First-principles data

According to PET-OMAD-S (machine-learned potential), Pt2ZnSn (space group F-43m) (at 12 GPa) (remark: without LO-TO splitting) has a highest zone-center phonon frequency of 189 cm-1. At the r²SCAN+rVV10 level, Ga5AlN6 (space group R3) shows a volume of 11.1 Å³/atom. At the AM05 level, CuAlTe2 (space group P3m1) (-3% biaxial strain in the (0001) plane) (remark: without LO-TO splitting) shows a highest zone-center phonon frequency of 354 cm-1. According to GGA-PBEsol, Ca3GeSe4 (space group Pmmm) has a bulk modulus of 54 GPa. According to GGA-PBE, SnSi2O6 (space group C2) has a mean electron effective mass of 0.58 m_e. At the GGA-PBEsol level, Li3PbGaTe4 (space group P-43m) shows a lowest optical phonon at the zone centre (negative if imaginary) of 26.72 cm⁻¹. According to PET-OMat-S (machine-learned potential), ordered In0.5Al0.5Sb (space group P3m1) (on the lattice of InGaSb2) has a lowest optical phonon at the zone centre (negative if imaginary) of 37.03 cm⁻¹. According to PET-OMat-S (machine-learned potential), LiTaO3 (space group R3c) (at 12 GPa) has a volume of 10.0 Å³/atom. Experiment gives LiTaO3 (R3c) at ambient pressure a volume of 10.56 Å³/atom (diffraction). At the WC level, a free-standing 2D crystal of SnSe2 shows an ionization energy of 5.97 eV. At the r²SCAN level, Ni4B3 (space group Pnma) (-2% biaxial strain in the (001) plane) shows a lattice constant a of 11.61 Å, a lattice constant b of 2.920 Å, a lattice constant c of 6.648 Å, a density of 7.878 g/cm³, a mean distance to the nearest neighbour of 1.972 Å and a shortest distance from Ni to its first shell of neighbours of 1.974 Å. Experimentally, Ni4B3 (Pnma) has a = 11.954, b = 2.982, c = 6.568 Å (diffraction, on the paper's own axes). Experimentally, unstrained Ni4B3 (o-Ni4B3, orthorhombic, Pnma) has a density of 7.55 g/cm³. At the r²SCAN+D3(BJ)-ATM level, rutile SnO2 (+2.25% shear strain between [100] and [001]) shows a lowest optical phonon at the zone centre (negative if imaginary) of 114.4 cm⁻¹. According to GGA-PBEsol, Mn3Sn (space group P63/mmc) (spins ferromagnetic) has a volume of 13.2 Å³/atom. At the AM05 level, parkerite-type Pd3Bi2Se2 shows a density of states within about 0.4 eV of the Fermi level of 0.338 states/eV per atom. According to LDA, SnSiC2 (space group P3m1) has a volume of 12.6 Å³/atom. At the GGA-PBEsol level, LaIr3 (space group R-3m) (at 8 GPa) shows a computed band gap of 0.00 eV. In experiments on LaIr3 (R-3m) at ambient pressure, the band gap is 0 eV (a metal, no gap). According to GGA-PBEsol, ordered Ga0.5Al0.5Sb0.25As0.75 (space group Fmm2) has a longest distance from Al to its first shell of neighbours of 2.624 Å. According to GGA-PBE, KSbS2 (space group R-3m) has an elastic constant C33 of 66.01 GPa, an elastic constant C44 of 24.40 GPa, a Poisson's ratio (Hill average) of 0.250, a longitudinal speed of sound in a polycrystal of 4.528 km/s, a transverse speed of sound in a polycrystal of 2.614 km/s and an elastic Debye temperature of 289.4 K. At the EAM (force field) level, FeCo2Ni (space group C2/m) (+3% uniaxial strain along [010]) shows an energy relative to the unstrained cell of 3.566 meV/atom and a uniaxial stress, positive in tension of 2.894 GPa. At the PET-OMat-S (machine-learned potential) level, antifluorite K2OsBr6 (+1% uniaxial strain along [001]) shows an energy relative to the unstrained cell of 0.112 meV/atom and a uniaxial stress, positive in tension of 0.104 GPa. According to GGA-PBE, AuNi2 (space group Immm) (on the lattice of PtNi2) has a density of states within about 0.2 eV of the Fermi level of 1.621 states/eV per atom, a mean Fermi velocity of 2.332 10⁵ m/s, a spin polarisation near the Fermi level of -76.57 % and a largest spin moment on one atom of 0.490 μB. At the GGA-PBEsol level, RuCoNi2Al5 (space group Pmm2) (at 8 GPa) shows a lattice constant a of 3.954 Å, a lattice constant b of 4.055 Å, a lattice constant c of 7.844 Å, a density of 5.444 g/cm³, a mean distance to the nearest neighbour of 2.354 Å and a shortest distance from Ru to its first shell of neighbours of 2.378 Å. At the revPBE level, SiC (space group P63/mmc) shows a density of states within about 0.2 eV of the Fermi level of 0.116 states/eV per atom. According to SevenNet-0+D3(BJ) (machine-learned potential), orthorhombic SiSe2 (space group Ibam) (+0.5% biaxial strain in the (100) plane) (remark: doubtful: it relaxed to a cell whose proportions differ from the given one's by over 8%) has an energy relative to the unstrained cell of 0.161 meV/atom and a mean in-plane stress, positive in tension of 0.190 GPa. According to GGA-PBE, AgTlSe (space group Pnma) has a hole mass (harmonic mean over directions) of 0.520 m_e. According to GGA-PBE, Sc2TaNbSe6 (space group R3) (at 0.5 GPa) has a volume of 22.4 Å³/atom. According to LDA, ordered HgTe0.75Se0.25 (space group P-43m) (+0.8% uniaxial strain along [110]) has a density of 8.127 g/cm³, a mean distance to the nearest neighbour of 2.715 Å, a shortest distance from Se to its first shell of neighbours of 2.672 Å, a longest distance from Se to its first shell of neighbours of 2.674 Å and a mean transverse strain of -0.300 %. According to PBE+D3(BJ), Sr3Fe2O5Cl2 (space group I4/mmm) (on the lattice of Sr3Fe2O5Br2) has a net magnetic moment of 0.65 μB/atom. According to GGA-PBE, Hf5CN4 (space group R-3m) (+1.5% biaxial strain in the (0001) plane) has a density of states within about 0.2 eV of the Fermi level of 0.297 states/eV per atom, an energy relative to the unstrained cell of 8.021 meV/atom and a mean in-plane stress, positive in tension of 7.128 GPa. At the HSE06@PBE level, ordered Ge0.1Si0.9 (space group Cm) (at 1.5 GPa) shows a computed smallest direct gap of 1.499 eV. At the PET-OMAD-S (machine-learned potential) level, Pt2Ge3 (space group Pnma) shows a volume of 17.3 Å³/atom. According to r²SCAN, LiPd2Ga (space group Fm-3m) (on the lattice of LiPd2Sn) has a lowest optical phonon at the zone centre (negative if imaginary) of 79.42 cm⁻¹. According to CHGNet 0.3.0 (machine-learned potential), TaSiCSn (space group P3m1) (at 5 GPa) has a volume of 16.5 Å³/atom.